Simulation summary

formula	space group	system	method	remark	result	observed
δ-GaSe	P63mc	sheet, 1 layer	HSE06@PBE	-	calculated band gap 2.91 eV	GaSe (P63mc): band gap 3.0 eV (film, 2 layers, 77 K, scanning tunnelling spectroscopy)
BaCu₂Ga(112̄0) surface	R3̄m	t_film = 8.7 Å	GGA-PBEsol	-	work function 3.11 eV	-
KBiS2	R-3m	(11-20) surface, 6.1 Å film	GGA-PBEsol	-	ionization potential 4.24 eV	-
Sn₄As₃(101̄1) surface	R3̄m	t_film = 10.6 Å	GGA-PBE	-	surface energy 0.45 J/m²	-
beta-trisilicon tetranitride	P6₃/m	B dopant on a Si site, 1 out of 12	GGA-PBE	doubtful	net spin moment of the cell 0.000 μB; largest spin moment on one atom 0.000 μB	-
Ga₂AlP₂As(010) surface	Cm	t_film = 3.9 Å	GGA-PBEsol	-	mean distance to the nearest neighbour 2.312 Å; distance between the film's outermost nuclei 2.637 Å; shortest distance between two atoms 2.282 Å	-
Ag6SbAsO8	P23	-	SevenNet-0 (machine-learned potential)	-	transverse speed of sound in a polycrystal 1.255 km/s; elastic Debye temperature 170.1 K	-
MoSi3C4	P3m1	(11-20) surface, 4.6 Å film	GGA-PBEsol	-	surface energy 2.52 J/m²	-
ordered AlP₀.₂₅As₀.₅Sb₀.₂₅	P3m1	neutral As vacancy (site 1 of 2), 32 atoms/cell	PBE+D3(BJ)	doubtful	net spin moment of the cell 0.140 μB; largest spin moment on one atom 0.007 μB	-
CaGa₃Si	I4mm	-	GGA-PBE	-	lattice constant a 4.530 Å; lattice constant c 10.10 Å; density 4.444 g/cm³; mean distance to the nearest neighbour 2.690 Å; shortest distance between two atoms 2.455 Å	-
ordered PtS₀.₅Se₁.₅	P3m1	Sb dopant on a S site, 1 out of 4	PBE+D3(BJ)	-	lattice constant a 3.747 Å; lattice constant c 9.676 Å; mean distance from the doped site to its 3 nearest neighbours 2.650 Å; change in volume per atom 2.686 %	-
Mg5ZnO6	C2/m	F substituting for O (next to 4 Mg and 2 Zn), 1 in 12	GGA-PBEsol	-	substitution energy 1.65 eV	-